DFT results

When NiAgSn6 (space group R-3) is calculated with DFT-PBEsol (remark: without LO-TO splitting), the highest Γ-point phonon frequency is 235 cm⁻¹.
When In6AlAs6P (space group R3m) (-2% biaxial strain in the (0001) plane) is calculated with DFT-r2SCAN, the average volume per atom is 26.5 Å³/atom.
We ran DFT-PBEsol on Ba2SbAsO6 (space group Cm) and found that its enthalpy of formation is -2.13 eV per atom.
When high-pressure clinoenstatite (MgSiO3) (space group C2/c) (+2% biaxial strain in (100), no Poisson relaxation) is calculated with DFT-HSE06, the calculated lowest direct band-gap energy E_dir is 6.417 eV and the median of the energy distribution of optical transitions is 14.49 eV. In experiments on unstrained MgSiO3 (enstatite, Pbca), the band gap is 8.8 eV (300 K, normal-incidence specular reflectance).
We ran r2SCAN+D3(BJ) on C6H9FO4 (space group P212121) (6 GPa) and found that its calculated lowest direct band-gap energy E_dir is 4.554 eV.
We ran DFT (LDA) on Ti2Co3NiSiGe3 (space group P1) and found that its calculated energy gap is 0.00 eV.
When Pb3CdSSe3 (space group P4mm) (-1% (001) biaxial strain) is calculated with DFT-r2SCAN, the average volume per atom is 26.9 Å³/atom.
We ran DFT-PBEsol on HfZr2VN4 (space group C2) (spins antiparallel between neighbouring (110) planes) and found that its density of electronic states g(E) within roughly 0.4 eV on either side of the Fermi level is 0.412 states/eV per atom, its maximum atom-resolved spin moment is 1.235 Bohr magnetons and its energy difference E − EFM (reference initialized as FM) is -8.78 meV per V atom.
We ran r2SCAN+SOC on PbSi3 (space group P-4m2) (remark: doubtful: it includes the strain energy of another functional's geometry) and found that its enthalpy of formation is 0.33 eV per atom.
When orthorhombic WO3 (space group Pbcn) (+1.2% uniaxial deformation along [001]) is calculated with DFT-r2SCAN (remark: doubtful), the electron effective mass is 0.43 mₑ. Experimentally, unstrained WO3 (P21/c) has an electron mass of 0.9 m_e (298 K, approximate value).
When GaAl5P4Sb2 (space group Cm) is calculated with DFT-r2SCAN, the electron effective mass is 0.35 mₑ.
We ran SevenNet-0 (machine-learned potential) on Zn2SnSe4 (space group I-42m) and found that its bulk modulus is 30 GPa.
When C2N2O6S2 (space group C2/c) (6 GPa) is calculated with DFT (LDA), the electron effective mass is 2.57 mₑ.
We ran DFT-PBEsol on NaAgBaMnV2O8 (space group P3m1) and found that its average volume per atom is 13.5 Å³/atom.
We ran rev-vdW-DF2 on CO2-III (+2.4% strain along the [100] axis, no transverse cell relaxation) and found that its electron effective mass is 0.73 mₑ.
We ran DFT-HSE06 on Heusler MnCo2Ge (-1.5% (001) biaxial strain) and found that its average volume per atom is 11.5 Å³/atom.
We ran DFT-r2SCAN on Mn2FeAl5 (space group Amm2) and found that its density of electronic states g(E) within roughly 0.4 eV on either side of the Fermi level is 0.412 states/eV per atom, its spin polarisation near the Fermi level is -21.44 % and its maximum atom-resolved spin moment is 2.696 Bohr magnetons.
When Mg4HgSe5 (space group R-3m) is calculated with PET-MAD-S 1.6 (machine-learned potential), the enthalpy of formation is -1.16 eV per atom.
We ran PET-OMat-S (machine-learned potential) on In2Al3P3S3 (space group Pmm2) and found that its enthalpy of formation is -0.61 eV per atom.
When Ba3Mg2Cu2Sb4 (space group P-3m1) is calculated with SevenNet-l3i5+D3(BJ) (machine-learned potential), the bulk modulus is 45 GPa.
We ran DFT-PBEsol on NdNi4Sn (space group Cmmm) and found that its net spin moment is 0.53 Bohr magnetons per atom.
When ScTlSe2O8 (space group P-3m1) is calculated with DFT-HSE06, the strong-absorption onset (α = 10 μm⁻¹) is 6.006 eV, the reflectivity at 589 nm is 7.405 %, the refractive index at a wavelength of 589 nm is 1.748, the absorption index k at 589 nm is 0.000, the refractive index at a wavelength of 193 nm is 2.340 and the absorption index k at 193 nm is 0.267.
We ran r2SCAN+D3(BJ) on Ga2TeSe (space group P63mc) (+1.6% (0001) biaxial strain) and found that its average volume per atom is 28.1 Å³/atom.
We ran DFT-r2SCAN on W3MoSi8 (space group Cmmm) (+3.6% (010) biaxial strain) and found that its density of electronic states g(E) within roughly 0.4 eV on either side of the Fermi level is 0.121 states/eV per atom, its ΔE vs. the undeformed cell is 52.43 meV/atom and its mean in-plane stress σ∥ (positive = tensile) is 16.28 GPa.
We ran DFT-r2SCAN on MgLa2Co2 (space group Cmmm) and found that its calculated energy gap is 0.00 eV.
When CuWO3F2 (space group P21/m) (16 GPa) is calculated with DFT-PBEsol, the average volume per atom is 10.9 Å³/atom.
We ran DFT-HSE06 on KBaHgBi (space group F-43m) and found that its enthalpy of formation is -0.70 eV per atom.
We ran MACE-MPA-0 (machine-learned potential) on HfCo4Ge6 (space group I-42m) and found that its bulk modulus is 146 GPa.
We ran GW (G0W0 from PBE) on GaScO3 (space group R3m) and found that its calculated lowest direct band-gap energy E_dir is 3.407 eV.
We ran r2SCAN+D3(BJ) on Pt5S8Se2 (space group P-3m1) (1 GPa) and found that its calculated lowest direct band-gap energy E_dir is 0.817 eV.
We ran rSCAN on NiAl3 (space group P63/mmc) and found that its average volume per atom is 14.1 Å³/atom.
We ran MS2 on LaGa2 (space group P6/mmm) (-2% uniaxial deformation along [1-100]) and found that its average volume per atom is 23.2 Å³/atom. As measured, unstrained LaGa2 (P6/mmm) has a volume of 23.79 Å³/atom (diffraction).